Calculated properties

Within GGA-PBE, GeSb$_{2}$S$_{2}$Te$_{2}$ (space group I-4m2) (remark: doubtful: it includes the strain energy of another functional's geometry) is found to have a formation energy per atom of 0.03 eV per atom. HfV$_{3}$O$_{8}$ (space group Pmmm) was studied in GGA-PBEsol, where its calculated density equals 6.106 g/cm3, its average nearest-neighbor distance ⟨d$_{NN}$⟩ equals 1.929 Å, its cell length a equals 2.945 Å, its b-axis length equals 6.502 Å, its lattice parameter c equals 6.524 Å and its average Hf-site bond length (6 nearest neighbors) equals 2.023 Å. BaPbTi$_{2}$O$_{6}$ (space group Pmm2) (+3% biaxial strain in the (100) plane) was studied in AM05 (remark: doubtful: it relaxed to a cell whose proportions differ from the given one's by over 8%), where its average volume per atom equals 13.4 Å3/atom. ordered In$_{0.4}$Al$_{0.6}$As (space group R3m) was studied in r2SCAN+D3(BJ), where its formation energy per atom equals -0.48 eV per atom. Ba2TiSnO6 (space group P4/mmm) (on the lattice of Sr2TiSnO6) was studied in DFT-LDA (remark: doubtful), where its harmonic average of the effective mass of holes over crystal directions equals 1.284 m_e. Within GGA-PBEsol, a sheet of VTe2 (on the lattice of MoTe2) is found to have a maximum spin magnetic moment on a single atom of 0.873 Bohr magnetons. Within rev-vdW-DF2, YAl$_{4}$N$_{5}$ (space group R-3m) (+1% biaxial strain in the (10-10) plane) is found to have a calculated electronic band gap of 0.40 eV. EuPbTe$_{2}$ (space group R-3m) (+1.6% uniaxial strain along [0001], other dimensions held) was studied in PET-OMat-S (machine-learned potential), where its strain energy per atom equals 1.504 meV per atom and its σ$_{uniaxial}$ (tensile > 0) equals 0.828 GPa. Cu2MnSnS4 (space group I-42m) (on the lattice of Cu2MnSnSe4) was studied in optB86b-vdW, where its maximum spin magnetic moment on a single atom equals 4.215 Bohr magnetons. Experimentally, unstrained Cu2MnSnS4 (I-42m) has an ordered moment of 4.28 μB (single crystal, for Mn, 2 K, single-crystal neutron diffraction). AgAl$_{3}$ (space group P4/mmm) was studied in r²SCAN, where its average volume per atom equals 16.2 Å3/atom. Within optB88-vdW, TiTaAl$_{6}$ (space group C2/m) (-1% biaxial strain in the (001) plane) is found to have an electronic density of states near the Fermi level (within about 0.2 eV) of 0.318 states/eV per atom. EuAg$_{3}$ (space group Fm-3m) was studied in DFT-LDA, where its magnetic moment per atom equals 1.71 Bohr magnetons per atom.